DFT results

Compound & Symmetry & Case & Method & Remark & Result & observed \\
\hline
BaPd4Sb4 & Cmcm & (113) facet & DFT (r2SCAN) & - & specific surface energy 0.44 J m-2 & - \\
Ni4Al3Si5 & P-43m & - & DFT (r2SCAN) & - & mean atomic volume 13.4 Å³ per atom & - \\
HfTaB2N & R3m & - & DFT (r2SCAN) & - & incompressibility 297 GPa & - \\
PoTe & Fm-3m & - & r2SCAN+rVV10 & - & photon-energy span of the hyperbolic band 0.00 eV; C* 0.0; CIELAB lightness 99; CIE a* 0.00; CIE 1976 colour parameter b* 0.0; minimum plasma energy over polarizations 11.03 eV & - \\
SbBrF2 & Cmc21 & - & r2SCAN+D4 & - & mean atomic volume 23.0 Å³ per atom & - \\
LiMnIr6 & Pmmm & (101) facet & DFT (r2SCAN) & - & specific surface energy 2.09 J m-2 & - \\
Zn2W3O8 & P213 & - & r2SCAN+U & - & Γ_4ph/Γ_total of heat-carrying phonons at 300 K (r2SCAN+U, BTE) 2.9 % & - \\
V2SiO5 & Fddd & - & r2SCAN+U & - & mean atomic volume 11.2 Å³ per atom & - \\
bixbyite-type Tl2O3 & - & without spin polarization & DFT (r2SCAN) & - & mean atomic volume 14.9 Å³ per atom & Tl2O3 (Ia-3): volume 14.62 Å³/atom (diffraction) \\
YZrFe4 & F-43m & - & phonons alone in PBEsol, with the spins held in order, at 300 K & relaxed again to a volume 8% smaller than its try's & electron mean free path due to electron-phonon scattering at 300 K 6.2 nm; phonon-limited electrical resistivity at 300 K 20.06 micro-ohm cm & - \\
HfSeS & P3m1 & - & r2SCAN+D4 & - & total magnetic moment per atom 0.00 Bohr magnetons per atom & - \\
PbSn2TeSe2 & Pnma & temperature: 600, bands: hse06, carriers: electrons, doping: 19 & strained cells' stresses (r2SCAN+rVV10) & - & P-wave modulus (AMSET input) 49 GPa & - \\